Calculated properties

Within r2SCAN, Sb substituting for P in Cu3PS4 (Pmn21) (1 in 8) is found to have a cell parameter a of 7.259 Å, a b-axis lattice constant of 6.327 Å, a unit-cell parameter c of 6.065 Å, a mean dopant-site bond length (CN = 4) of 2.383 Å and a change in cell volume per atom of 1.567 %.

Within r²SCAN+rVV10, δ-Sb2Te is found to have a cell parameter a of 4.311 Å and a unit-cell parameter c of 17.79 Å. Experimentally, it has a = 4.272, c = 17.633 Å.

Within r2SCAN, hexagonal Zr4GaSnC2 (P-6m2, #187) is found to have a cell parameter a of 3.356 Å and a unit-cell parameter c of 14.38 Å.

Zr substituting for Ta in Ta2AlC MAX phase (P6_3/mmc, #194) (2.78% Zr doping) was studied in r2SCAN, where its cell parameter a equals 3.081 Å, its unit-cell parameter c equals 13.96 Å, its mean dopant-site bond length (CN = 3) equals 2.256 Å and its change in cell volume per atom equals 0.530 %.

Within r2SCAN, Pd2Au (I4/mmm) is found to have a cell parameter a of 2.802 Å and a unit-cell parameter c of 12.04 Å.

Ga substituting for Si (site 2 of 4) in Ba2Mg3Si4 (P-1) (1 in 16) was studied in r2SCAN, where its cell parameter a equals 4.622 Å, its b-axis lattice constant equals 6.492 Å, its unit-cell parameter c equals 15.73 Å, its mean dopant-site bond length (CN = 5) equals 2.733 Å and its change in cell volume per atom equals 0.577 %.

Within r2SCAN, Cd substituting for Ga in TiIrZnGa (F-43m) (1 in 8) is found to have a cell parameter a of 6.148 Å, a mean dopant-site bond length (CN = 8) of 2.722 Å and a change in cell volume per atom of 1.246 %.

Fe substituting for Sn in Mn2CoSn (F-43m) (25% Fe) was studied in PBEsol, where its cell parameter a equals 5.835 Å, its mean dopant-site bond length (CN = 8) equals 2.372 Å and its change in cell volume per atom equals -4.114 %.

Within r2SCAN, Lu substituting for Zr in cubic ZrV2O7 (Pa-3, #205) (sublattice concentration 1/4) is found to have a cell parameter a of 8.972 Å, a mean dopant-site bond length (CN = 6) of 2.186 Å and a change in cell volume per atom of 1.982 %.

Within r2SCAN, O substituting for N in rhombohedral Zr3TiN (R-3m, #166) (sublattice concentration 1/7) is found to have a cell parameter a of 6.354 Å, a unit-cell parameter c of 7.785 Å, a mean dopant-site bond length (CN = 6) of 2.264 Å and a change in cell volume per atom of -0.169 %.

tetragonal ZrRuCo2B (P4/mmm, #123) was studied in r2SCAN, where its cell parameter a equals 3.887 Å and its unit-cell parameter c equals 4.070 Å.

Cu2HgSnTe4 (I-42m) was studied in r2SCAN, where its cell parameter a equals 6.258 Å and its unit-cell parameter c equals 12.37 Å. In the lab, Cu2HgSnTe4 (I-42m) shows a = 6.162 Å (tetragonal).